Calculated properties

CoCu (Cmmm, no. 65) by MACE-MPA-0 (machine-learned potential) => formation energy 0.19 eV/atom
In5AlP6 (Cm), -3% uniaxial strain along [001], other dimensions held by PBE+D3 => calculated band gap 1.04 eV
HfTa3C2O2 (P3m1) by r²SCAN+rVV10 => density of states within about 0.2 eV of the Fermi level 0.372 states/eV per atom
Hf₂CoNi₂Si₄ (Imm2, no. 44), at 10 GPa by PBE => lattice constant a 3.911 Å, lattice constant b 6.776 Å, lattice constant c 9.416 Å, density 8.594 g/cm³, mean distance to the nearest neighbour 2.376 Å, shortest distance from Co to its first shell of neighbours 2.296 Å
SrZrO₃ (Amm2, no. 38) by PBE => lattice constant a 4.158 Å, lattice constant b 5.881 Å, lattice constant c 5.936 Å, density 5.191 g/cm³, mean distance to the nearest neighbour 2.172 Å, shortest distance from Zr to another atom 2.042 Å [observed: SrZrO3 (perovskite, Pnma): density 5.458 g/cm³ (from unit-cell volume)]
orthorhombic FeSe₂ by GW (G₀W₀@PBEsol) => calculated smallest direct gap 0.785 eV
La2Bi (I4/mmm), +0.75% biaxial strain in the (001) plane by MACE-MPA-0 (machine-learned potential) => volume 34.8 Å³/atom
HfTiN (Cmmm, no. 65) by WC => density of states within about 0.2 eV of the Fermi level 0.464 states/eV per atom
La₅Sb₃ (P6₃/mcm, no. 193) by PBE (remark: doubtful) => density of states within about 0.4 eV of the Fermi level 1.029 states/eV per atom
SnGeSi₄ (P1̄, no. 2), -1% uniaxial strain along [010] by MACE-MPA-0 (machine-learned potential) => volume 22.9 Å³/atom
Cd₃ZnSe₄ (Pm, no. 6), +0.8% uniaxial strain along [100] by PBEsol => electron effective mass 0.06 m_e
LiPtO6Cl (P312) by PBE => calculated smallest direct gap 1.158 eV
PtReS₄ (P2/m, no. 10), at 1 GPa by rev-vdW-DF2 => density of states within about 0.2 eV of the Fermi level 0.544 states/eV per atom
Mo₂S₂SeTe (P3m1, no. 156) by HSE06 => calculated band gap 0.85 eV
rutile MgF2 (P42/mnm), -0.8% biaxial strain in the (001) plane by HSE06@PBE => calculated band gap 9.15 eV [observed: unstrained MgF2 (P42/mnm): band gap 12.4 eV (reflectance)]
ZrTiO4 (I-4m2), +1.6% biaxial strain in the (001) plane by PBE => lattice constant a 3.982 Å, lattice constant c 10.06 Å, density 4.229 g/cm³, mean distance to the nearest neighbour 2.004 Å, shortest distance from Zr to its first shell of neighbours 2.063 Å, longest distance from Zr to its first shell of neighbours 2.166 Å [observed: unstrained ZrTiO4 (orthorhombic, Pbcn): density 5.06 g/cm³]
Ba₂TiOF₆ (Cc, no. 9), -1.5% uniaxial strain along [010] by PBEsol => energy relative to the unstrained cell 0.670 meV/atom, uniaxial stress, positive in tension -0.923 GPa
Suzuki phase Na₆CdCl₈ by PBEsol => static dielectric constant 5.8
zinc-blende BP, -3% uniaxial strain along [111] by LDA => volume 11.0 Å³/atom [observed: unstrained BP (F-43m): volume 11.68 Å³/atom (diffraction)]
AgSnF₆ (P1̄, no. 2), +1.5% biaxial strain in the (001) plane by LDA => lattice constant a 4.961 Å, lattice constant b 5.086 Å, lattice constant c 5.540 Å, density 5.213 g/cm³, mean distance to the nearest neighbour 1.987 Å, shortest distance from Ag to its first shell of neighbours 2.080 Å [observed: AgSnF6 (P-1): a = 5.204, b = 5.253, c = 5.632 Å (powder, on the paper's own axes)]
ilmenite-type AgSbO₃ by PBEsol => volume 13.6 Å³/atom [observed: AgSbO3 (Fd-3m): volume 13.44 Å³/atom (298 K, diffraction)]
Hg₂Zn₂S₃Te (P3m1, no. 156) by PBE => density 6.108 g/cm³, mean distance to the nearest neighbour 2.497 Å, lattice constant a 4.132 Å, lattice constant c 13.90 Å, mean distance from the Hg site to its 4 nearest neighbours 2.652 Å
HfZr₂TiSe₈ (P2/m, no. 10), -1% biaxial strain in the (100) plane by r²SCAN+D3(BJ) => volume 24.1 Å³/atom
Ge₂SSe (R3̄m, no. 166) by r²SCAN+rVV10 (remark: doubtful: so small a gap may close between the k-points) => calculated band gap 0.02 eV [observed: Ge2SSe (alloy, Pnma): band gap 1.28 eV (optical absorption)]
rock-salt TiN (Fm3̄m, no. 225), +1.5% biaxial strain in the (001) plane, other dimensions held by r²SCAN+rVV10 => density of states within about 0.2 eV of the Fermi level 0.423 states/eV per atom, mean Fermi velocity 7.080 10⁵ m/s, energy relative to the unstrained cell 9.496 meV/atom, mean in-plane stress, positive in tension 10.42 GPa
K₂Hf₂O₅ (Pnna, no. 52), -2.25% biaxial strain in the (001) plane by WC => calculated smallest direct gap 4.427 eV
Sc₂InN₃ (P3̄m1, no. 164), +1% biaxial strain in the (10-10) plane by r²SCAN+D3(BJ) => hole mass (harmonic mean over directions) 0.438 m_e
In₂TeS (R3̄m, no. 166) by PET-OMAD-S (machine-learned potential) => lowest optical phonon at the zone centre (negative if imaginary) 77.03 cm⁻¹
La3PbC (Pm-3m) by PBEsol => calculated band gap 0.00 eV
GaSbSTe₂, 2D sheet by LDA (remark: doubtful) => ionization potential 5.82 eV
GaAl₂AsSb₂ (P3m1, no. 156) by PBE => formation energy -0.24 eV/atom
In₂AlP₂As (P3m1, no. 156) by GFN1-xTB (tight binding) => volume 24.8 Å³/atom